{"compound": "Zn4Mg4S5Se3", "space_group": "#156", "method": "HSE06", "computed largest gap near E_F [eV]": 2.818, "computed occupied-unoccupied gap [eV]": 2.818}
{"compound": "MnKSbCl6", "space_group": "#149", "system": "H_i⁰ center, supercell of 27 atoms", "method": "RS-DDH", "computed largest gap near E_F [eV]": 4.451, "computed occupied-unoccupied gap [eV]": 4.451, "total magnetization of the cell [Bohr magnetons]": 14, "maximum local spin moment [Bohr magnetons]": 4.579}
{"compound": "W3MoSe3Te5", "space_group": "P3m1", "system": "V substituting for W (next to 6 Se), 1 in 9", "method": "HSE06", "remark": "doubtful: the moment doesn't fit the electron count, so bands are partly filled on this k-mesh", "computed largest gap near E_F [eV]": 0.379, "computed occupied-unoccupied gap [eV]": 0.000, "total magnetization of the cell [Bohr magnetons]": 0.500, "maximum local spin moment [Bohr magnetons]": 1.468}
{"compound": "GaBiO3", "space_group": "#62", "system": "Ga_Bi⁰ center, supercell of 40 atoms", "method": "HSE06", "computed largest gap near E_F [eV]": 3.752, "computed occupied-unoccupied gap [eV]": 3.752}
{"compound": "In5Al2P7", "space_group": "P1", "method": "HSE06", "computed largest gap near E_F [eV]": 2.058, "computed occupied-unoccupied gap [eV]": 2.058}
{"compound": "ZrNa2Se3", "space_group": "#12", "method": "PBEsol", "computed largest gap near E_F [eV]": 1.237, "computed occupied-unoccupied gap [eV]": 1.237}
{"compound": "MnRbO2", "space_group": "#2", "system": "N_O center (site 4 of 6), 1/12 substitution", "method": "r2SCAN+rVV10", "remark": "not the ground state", "computed largest gap near E_F [eV]": 1.393, "computed occupied-unoccupied gap [eV]": 1.393}
{"compound": "orthorhombic SiSe2", "system": "Cu_Si center, 1/12 substitution", "method": "r2SCAN+D3(BJ)", "computed largest gap near E_F [eV]": 1.551, "computed occupied-unoccupied gap [eV]": 0.169, "measured": "undoped SiSe2 (phase not stated): band gap = 2.4 eV"}
{"compound": "monoclinic CaGe2O5", "system": "B_Ge center (4-fold site), 1/8 substitution", "method": "HSE06", "computed largest gap near E_F [eV]": 2.965, "computed occupied-unoccupied gap [eV]": 1.804, "total magnetization of the cell [Bohr magnetons]": 1, "maximum local spin moment [Bohr magnetons]": 0.699}
{"compound": "BaSi7P10", "space_group": "#1", "system": "Ge_P center (site 3 of 10), 1/20 substitution", "method": "HSE06", "computed largest gap near E_F [eV]": 0.773, "computed occupied-unoccupied gap [eV]": 0.773, "total magnetization of the cell [Bohr magnetons]": 1, "maximum local spin moment [Bohr magnetons]": 0.292}
{"compound": "Sn3O4", "space_group": "#14", "system": "Te_Sn center (3-fold site), 1/12 substitution", "method": "LDA", "remark": "doubtful", "computed largest gap near E_F [eV]": 0.736, "measured": "Sn3O4 (P21/c): band gap = 2.61 eV (nanostructure, diffuse reflectance)"}
{"compound": "InVO4", "space_group": "Cmcm", "system": "Zn substituting for V, 1 in 6", "method": "SOGGA", "remark": "doubtful", "computed largest gap near E_F [eV]": 2.505}